Computed values

vdW-DF2 gives a neutral Te-on-Sb antisite (site 2 of 3) in monoclinic ScSb3Se2Te4 (Cm, no. 8) (supercell of 30 atoms) a theoretical widest gap near the Fermi level of 0.325 eV and a theoretical gap between filled and empty levels of 0.000 eV.
In experiments on undoped Cu2O (cuprite, Pn-3m), the band gap is 2.17 eV. DFT-PBEsol gives Hg substituting for Cu in cuprite (Cu2O) (substituted fraction x = 1/16) a theoretical widest gap near the Fermi level of 0.278 eV and a theoretical gap between filled and empty levels of 0.000 eV.
rev-vdW-DF2 gives a neutral W-on-Mo antisite (next to 3 S and 3 Se) in W2Mo2S3Se5 (P3m1) (36-atom cell) a theoretical widest gap near the Fermi level of 0.531 eV and a theoretical gap between filled and empty levels of 0.531 eV.
DFT-PBEsol gives a neutral vacancy on the Ga sublattice (next to 2 As and 2 P) in monoclinic AlGa2P2As (Cm, no. 8) (supercell of 36 atoms) a theoretical widest gap near the Fermi level of 1.191 eV and a theoretical gap between filled and empty levels of 0.000 eV.
DFT-HSE06 gives a 2D form of BiScSb2Te6 a theoretical widest gap near the Fermi level of 1.283 eV and a theoretical gap between filled and empty levels of 1.283 eV.
HSE06@PBE predicts that a neutral vacancy on the Se sublattice (site 5 of 7) in trigonal MoW3SSe7 (P3m1, no. 156) (supercell of 36 atoms) has a theoretical widest gap near the Fermi level of 0.739 eV and a theoretical gap between filled and empty levels of 0.739 eV.
HSE06+D3(BJ) gives Ge substituting for N (site 3 of 6) in trigonal Al2Ga3InN6 (P3m1, no. 156) (substituted fraction x = 1/18) (remark: doubtful: differences from other cells or methods may come from unequal k-meshes, smearings or other settings) a theoretical widest gap near the Fermi level of 0.727 eV, a net spin moment of the cell of 0.013 μB and a largest spin moment on one atom of 0.002 μB.
DFT-HSE06 predicts that Cd substituting for Hg in trigonal ZnHgS2 (P3m1, no. 156) (substituted fraction x = 1/9) has a theoretical widest gap near the Fermi level of 1.729 eV and a theoretical gap between filled and empty levels of 1.729 eV.
Measurements on MnSiN2 (Pna21) find a band gap of 3.5 eV (powder, diffuse reflectance). DFT (LDA) gives orthorhombic MnSiN2 (Pna21, no. 33) a theoretical widest gap near the Fermi level of 1.473 eV and a theoretical gap between filled and empty levels of 1.473 eV.
DFT-HSE06 gives Na substituting for Li in cubic LiH (Fm-3m, no. 225) (substituted fraction x = 1/27) a theoretical widest gap near the Fermi level of 4.116 eV and a theoretical gap between filled and empty levels of 4.116 eV.
DFT-HSE06 predicts that a 2D form of Ti2N2ClBr has a theoretical widest gap near the Fermi level of 1.608 eV and a theoretical gap between filled and empty levels of 1.608 eV.
DFT-PBE gives a neutral vacancy on the In sublattice in wolframite-type TaInO4 (supercell of 24 atoms) a theoretical widest gap near the Fermi level of 3.309 eV and a theoretical gap between filled and empty levels of 0.000 eV.
DFT-PBE predicts that Cd substituting for In in InAlGa2O6 (R3) (1 in 4) has a theoretical widest gap near the Fermi level of 2.207 eV and a theoretical gap between filled and empty levels of 0.000 eV.
r2SCAN+D3(BJ)-ATM predicts that Ge substituting for Al in YAlO3 (R32) (1 in 8) has a theoretical widest gap near the Fermi level of 2.055 eV and a theoretical gap between filled and empty levels of 0.744 eV.
DFT-PBEsol gives a neutral vacancy on the Li sublattice in tetragonal LiNaCl2 (P4/mmm, no. 123) (supercell of 32 atoms) a theoretical widest gap near the Fermi level of 5.615 eV and a theoretical gap between filled and empty levels of 0.000 eV.
GLLB-SC gives In2AlN3 (P3m1) a theoretical widest gap near the Fermi level of 1.144 eV and a theoretical gap between filled and empty levels of 1.144 eV.
DFT-PBEsol predicts that a neutral vacancy on the S sublattice in a sheet of ZrS2 (36-atom simulation cell, biaxially strained in-plane by -0.75%) has a theoretical widest gap near the Fermi level of 1.124 eV and a theoretical gap between filled and empty levels of 0.000 eV.
Experiment gives undoped LaNbO4 (monoclinic fergusonite, C2/c) a band gap of 4.35 eV (powder, UV-vis diffuse reflectance). DFT-PBEsol gives a neutral La vacancy in LaNbO4 (I41/a) (24-atom cell) a theoretical widest gap near the Fermi level of 3.728 eV and a theoretical gap between filled and empty levels of 0.000 eV.
DFT-PBE predicts that N substituting for O (site 4 of 4) in Mg4Zn3O7 (C2/m) (1 in 21) has a theoretical widest gap near the Fermi level of 1.863 eV and a theoretical gap between filled and empty levels of 0.073 eV.
DFT-HSE06 predicts that C substituting for S in rhombohedral Pb2TeS (R-3m, no. 166) (-1.5% (0001) biaxial strain ({111} of the parent cubic lattice), 1 out of 7 replaced) has a theoretical widest gap near the Fermi level of 0.661 eV, a theoretical gap between filled and empty levels of 0.205 eV, a net spin moment of the cell of 0.000 μB and a largest spin moment on one atom of 0.000 μB.
HSE06@PBE predicts that La substituting for Hf (site 3 of 3) in trigonal HfSiC2 (P3m1, no. 156) (substituted fraction x = 1/12) (remark: doubtful) has a theoretical widest gap near the Fermi level of 1.103 eV.
mBJ gives Sc substituting for Sr in tetragonal ZnSr2N2 (I4/mmm, no. 139) (substituted fraction x = 1/10) a theoretical widest gap near the Fermi level of 1.447 eV and a theoretical gap between filled and empty levels of 0.000 eV.
DFT-HSE06 gives Fe substituting for Mn (site 1 of 2) in triclinic Mn4MgO6 (P-1, no. 2) (substituted fraction x = 1/12) a theoretical widest gap near the Fermi level of 1.639 eV, a theoretical gap between filled and empty levels of 1.639 eV, a net spin moment of the cell of 5 μB and a largest spin moment on one atom of 3.893 μB.
DFT-r2SCAN predicts that trigonal Ti12Si12C23As (P3m1, no. 156) (remark: doubtful: the moment doesn't fit the electron count, so bands are partly filled on this k-mesh) has a theoretical widest gap near the Fermi level of 0.812 eV and a theoretical gap between filled and empty levels of 0.000 eV.
HSEsol predicts that Ta substituting for Zr (4-fold site) in tetragonal Zr3GeO8 (I-42m, no. 121) (substituted fraction x = 1/6) has a theoretical widest gap near the Fermi level of 4.016 eV, a theoretical gap between filled and empty levels of 1.220 eV, a net spin moment of the cell of 1 μB and a largest spin moment on one atom of 0.687 μB.
When Zn2MgO3 (alloy, P63mc) is measured, the band gap is 3.99 eV (film, optical transmission). DFT-HSE06 predicts that N substituting for O (site 2 of 3) in orthorhombic Zn2MgO3 (Cmc21, no. 36) (doped with 16.7% nitrogen) (remark: doubtful) has a theoretical widest gap near the Fermi level of 1.953 eV, a net spin moment of the cell of 0.499 μB and a largest spin moment on one atom of 0.286 μB.
DFT-HSE06 predicts that a neutral Ti-on-Ge antisite in tetragonal TiGeO4 (I41/a, no. 88) (supercell of 24 atoms) has a theoretical widest gap near the Fermi level of 4.291 eV and a theoretical gap between filled and empty levels of 4.291 eV.
PBE+D3(BJ) gives a neutral vacancy on the Mo sublattice (next to 3 S, 2 Se and 1 Te) in monoclinic Mo4S3Se4Te (Pm, no. 6) (supercell of 24 atoms) a theoretical widest gap near the Fermi level of 0.263 eV and a theoretical gap between filled and empty levels of 0.263 eV.
In the lab, undoped TaCu3Se4 (P-43m) shows a band gap of 2.43 eV (powder, optical absorption). DFT-PBEsol gives Sb substituting for Se in cubic TaCu3Se4 (P-43m, no. 215) (substituted fraction x = 1/16) a theoretical widest gap near the Fermi level of 1.268 eV and a theoretical gap between filled and empty levels of 0.000 eV.
PBE0+D3(BJ)-ATM predicts that tetragonal Na3K2Br5 (I4/mmm, no. 139) has a theoretical widest gap near the Fermi level of 5.983 eV and a theoretical gap between filled and empty levels of 5.983 eV.
As measured, unstrained Si (4-layer polytype, P63/mmc) has a band gap of 1.2 eV (optical transmission). DFT-HSE06 gives hexagonal diamond Si (at a (0001) biaxial strain of -1.5%) a theoretical widest gap near the Fermi level of 0.988 eV and a theoretical gap between filled and empty levels of 0.988 eV.
HSE06@PBE predicts that a neutral vacancy on the Pb sublattice in a sheet of PbSn3O4 (supercell of 32 atoms) has a theoretical widest gap near the Fermi level of 2.088 eV and a theoretical gap between filled and empty levels of 1.526 eV.